{"formula": "Ga3PAs2", "sg": "P63mc", "case": "+0.8% biaxial strain in the (10-10) plane", "xc": "GGA-PBE", "calculated band gap [eV]": 0.34}
{"formula": "O2SnZn", "sg": "Pmm2, No. 25", "xc": "DFT-LDA", "calculated band gap [eV]": 1.29}
{"formula": "Nb2Pd3S8", "sg": "Pbam, No. 55", "case": "using the Pd3Nb2Se8 cell parameters", "xc": "PBE0@PBE", "calculated band gap [eV]": 2.13}
{"formula": "RuSe3Sr", "sg": "Pm-3m, No. 221", "xc": "MS2", "calculated band gap [eV]": 0.00}
{"formula": "O9Pb3Ti2Zr", "sg": "P4mm, No. 99", "case": "(001) biaxial strain, ε = +1.5%", "xc": "GGA-PBE", "calculated band gap [eV]": 1.55}
{"formula": "LaScO3", "sg": "P63/mmc", "experimental value": "LaScO3 (Pnma): band gap 6.0 eV (onset of optical conductivity)", "xc": "HSE06 hybrid DFT", "calculated band gap [eV]": 4.92}
{"formula": "Ge4Si7Sn", "sg": "Cm, No. 8", "case": "[010] axis strained uniaxially by +0.75%", "xc": "mBJ", "calculated band gap [eV]": 0.79}
{"formula": "NiO6Sr2W", "sg": "P4/mbm, No. 127", "experimental value": "NiO6Sr2W (I4/m): band gap 3.17 eV (powder, diffuse reflectance)", "xc": "SCAN", "calculated band gap [eV]": 0.00}
{"formula": "HfPtSi", "sg": "F-43m", "xc": "PBE0@PBE", "calculated band gap [eV]": 2.13}
{"formula": "BSb", "case": "nanosheet", "xc": "WC", "calculated band gap [eV]": 0.34}
{"formula": "AgTeTl", "sg": "Pnma, No. 62", "xc": "AM05", "calculated band gap [eV]": 0.54}
{"formula": "Sr2ZnWO6", "sg": "P21/c", "case": "-0.75% uniaxial strain along [010]", "xc": "optB88-vdW", "calculated band gap [eV]": 3.14}
{"formula": "Al2CuPt", "sg": "P2_1, No. 4", "xc": "GGA-PBE", "calculated band gap [eV]": 0.00}
{"formula": "PbSnO3", "sg": "Amm2", "experimental value": "PbSnO3 (Fd-3m): band gap 2.8 eV (powder, UV-vis diffuse reflectance)", "xc": "r²SCAN+rVV10", "calculated band gap [eV]": 1.41}
{"formula": "SbTaO4", "sg": "Pmn21", "experimental value": "SbTaO4 (phase not stated): band gap 3.7 eV (powder)", "xc": "GGA-PBEsol", "calculated band gap [eV]": 2.05}
{"formula": "wurtzite Si0.5Ge0.5", "sg": "P6_3mc, No. 186", "case": "uniaxial strain ∥ [11-20]: +2.4%, transverse dimensions constant", "experimental value": "Si0.5Ge0.5 (alloy, amorphous): optical gap 1.43 eV (film, hydrogenated a-Si,Ge:H, about 50 at.% Ge, magnetron sputtered, Tauc plot)", "xc": "BLYP", "remark": "doubtful: the gap is so narrow that the bands may be crossed or inverted", "calculated band gap [eV]": 0.05}
{"formula": "Al2PAs", "sg": "R3m", "case": "+2% biaxial strain in the (0001) plane", "xc": "HSE06@PBE", "calculated band gap [eV]": 2.06}
{"formula": "AlO6Si2", "sg": "C222, No. 21", "case": "(001) biaxial strain, ε = -3%", "xc": "GGA-PBEsol", "calculated band gap [eV]": 0.00}
{"formula": "2H-Te2W", "experimental value": "Te2W (1T' monolayer, Pmn21): band gap 0.06 eV (monolayer, film, ARPES)", "xc": "rVV10", "calculated band gap [eV]": 0.80}
{"formula": "YAlO3", "sg": "R32", "xc": "HSE06@PBE", "calculated band gap [eV]": 5.91}
{"formula": "AgNi", "sg": "P6_3/mmc, No. 194", "xc": "GGA-PBEsol", "calculated band gap [eV]": 0.00}
{"formula": "Td-IrTaTe4", "case": "(001) biaxial strain, ε = +1%", "xc": "HSE06 hybrid DFT", "remark": "doubtful: the step to a band edge, which was taken from another method's bands, may not hold here", "calculated band gap [eV]": 0.00}
{"formula": "PbSb2Te4", "sg": "R-3m, No. 166", "case": "(0001) biaxial strain, ε = +3%", "xc": "PBEsol0", "calculated band gap [eV]": 0.83}
{"formula": "ordered W0.5Mo0.5O3", "sg": "Pmm2, No. 25", "xc": "GGA-PBE", "calculated band gap [eV]": 0.22}
{"formula": "AlInO6Zn3", "sg": "R3m, No. 160", "case": "(0001) biaxial strain, ε = +2%", "xc": "DFT-LDA", "calculated band gap [eV]": 1.34}
{"formula": "PbSb2Ti", "sg": "R3m, No. 160", "case": "uniaxial strain ∥ [0001]: -3.6%, transverse dimensions constant", "xc": "r2SCAN meta-GGA", "calculated band gap [eV]": 0.00}
{"formula": "ordered Cd0.2Hg0.2Zn0.6S", "sg": "R3m, No. 160", "case": "+1.6% biaxial (0001) strain at constant perpendicular cell length", "xc": "WC", "calculated band gap [eV]": 0.79}
{"formula": "stishovite (SiO2)", "sg": "P42/mnm", "case": "+3% uniaxial strain along [100]", "experimental value": "unstrained SiO2 (P42/mnm): optical gap 8.75 eV (single crystal, 290 K, optical absorption threshold)", "xc": "GW (G0W0@PBE)", "calculated band gap [eV]": 7.77}
{"formula": "BiSbTe3", "sg": "R3m", "xc": "PBE+D3(BJ)", "remark": "doubtful: the gap is so narrow that the bands may be crossed or inverted", "calculated band gap [eV]": 0.08}
{"formula": "ordered Cd0.5Zn0.5Se", "sg": "P3m1, No. 156", "experimental value": "Cd0.5Zn0.5Se (alloy, F-43m): band gap 2.1 eV (experimental value quoted from Adachi's 2009 compilation)", "xc": "GLLB-SC", "calculated band gap [eV]": 1.43}
{"formula": "CaF2", "sg": "Pmc2_1, No. 26", "experimental value": "CaF2 (Fm-3m): band gap 12.0 eV (approximate value)", "xc": "HSE06@PBE", "calculated band gap [eV]": 8.62}
{"formula": "GeSb2Te4", "case": "nanosheet, both in-plane lattice constants changed by +3%", "xc": "GGA-PBEsol", "remark": "doubtful: the gap is so narrow that the bands may be crossed or inverted", "calculated band gap [eV]": 0.08}